Simulation summary

We ran r2SCAN on La₃ZnO₄ (space group P4̄3m, cubic) and found that its volume is 22.5 Å³ per atom.
We ran MACE-MPA-0 (machine-learned potential) on the (100) surface of RuAsN (space group Pmn21) (4.2 Å film) and found that its surface energy is 0.73 J/m².
In the lab, Ta2O5 (Amm2) shows a band gap of 4.0 eV (powder, diffuse reflectance). We ran revPBE on Ta2O5 (space group Cmmm) and found that its calculated band gap is 2.06 eV.
We ran PBEsol on a (100)-oriented surface of ordered W₀.₅Mo₀.₅N (space group Imm2, orthorhombic) (5.7 Å film) (remark: doubtful) and found that its density of states within about 0.2 eV of the Fermi level is 0.387 states/eV per atom.
We ran LDA on HfWO₄ (space group Pc, monoclinic) and found that its density of states within about 0.4 eV of the Fermi level is 0.365 states/eV per atom.
When the (11-20) surface of GaBSb2 (space group R3m) (4.0 Å film) is calculated with LDA, the calculated smallest direct gap is 1.106 eV.
We ran PBE on a (110)-oriented surface of Ti₂N₂O (space group Cmc2₁, orthorhombic) (20.8 Å film) (remark: doubtful: the cells may differ in a second way, such as a distortion that only some of them made, so their differences needn't come from the stated change) and found that its surface energy is 0.27 J/m².
We ran PBEsol on a 2D sheet of ZrSnSe₄ (space group P2/m, monoclinic) (1 layer) and found that its calculated band gap is 0.00 eV.
We ran PET-OMat-S (machine-learned potential) on ordered CoSi₀.₇₅Ge₀.₂₅ (space group Im3̄m, cubic) and found that its bulk modulus is 188 GPa.
We ran MACE-MPA-0 (machine-learned potential) on a substitutional Sn impurity at the Ga site in Cu₂InGaO₄ (space group P3̄m1, trigonal) (1 in 4) and found that its substitution energy is 0.72 eV.
We ran MEAM (force field) on NiPt (space group R-3m) and found that its volume is 13.2 Å³ per atom.
When the (11-20) surface of Pb2SSe (space group R-3m) (8.6 Å film) is calculated with SevenNet-l3i5 (machine-learned potential), the surface energy is 0.22 J/m².
We ran rev-vdW-DF2 on a 2D sheet of MnBi₂S₄ (space group R3̄m, rhombohedral) (1 layer) and found that its largest spin moment on one atom is 4.267 μB.
When W₂Re₂S₄Te₃Se (space group Pm, monoclinic) is calculated with PET-OMat-S (machine-learned potential) (remark: doubtful: it includes the strain energy of another functional's geometry), the energy of mixing from WReS2Se2 and WReS2Te2 in the Pm structure is -7.688 meV/atom.
When a substitutional Au impurity at the Tl site in Zr₃Tl (space group Pm3̄n, cubic) (1 in 8) is calculated with PBE (remark: doubtful: it includes the strain energy of another functional's geometry), the substitution energy is -1.28 eV.
Experiment gives Ag (Fm-3m) a mean surface energy of 1.14 J/m². We ran SCC-DFTB (tight binding) on a (0001)-oriented surface of 4H-silver (4.7 Å film) and found that its surface energy is 1.04 J/m².
When a (100)-oriented surface of MnFeGe₂ (space group P2₁, monoclinic) (4.6 Å film) is calculated with PBEsol, the mean distance to the nearest neighbour is 2.413 Å, the distance between the film's outermost nuclei is 3.302 Å and the shortest distance between two atoms is 2.405 Å.
When a neutral missing Te atom (site 5 of 6) in a sheet of Bi₃SbTe₆ (20-atom cell) is calculated with r2SCAN+rVV10 (remark: doubtful), the ionization potential is 4.83 eV.
We ran PBE on a (010)-oriented surface of β-platinum(II) iodide (8.5 Å film) and found that its calculated band gap is 0.59 eV.
We ran HSE06@PBE on SnSiGeO6 (space group P1) and found that its calculated widest gap near the Fermi level is 4.916 eV and its calculated gap between filled and empty levels is 4.916 eV.
When ordered ZnSe₀.₇₅S₀.₂₅ (space group P4̄3m, cubic) is calculated with PBE, the volume is 22.9 Å³ per atom.
We ran PBEsol on a (0001)-oriented surface of MoRu₃ (space group P6₃/mmc, hexagonal) (6.4 Å film) and found that its work function is 5.01 eV.
We ran PBEsol on a (001)-oriented surface of B20 nickel monosilicide (6.7 Å film) and found that its mean distance to the nearest neighbour is 2.298 Å, its distance between the film's outermost nuclei is 5.300 Å and its shortest distance between two atoms is 2.267 Å.
We ran r2SCAN on a (100)-oriented surface of alpha-cristobalite-like carbon dioxide (4.0 Å film) and found that its electron affinity is 3.04 eV.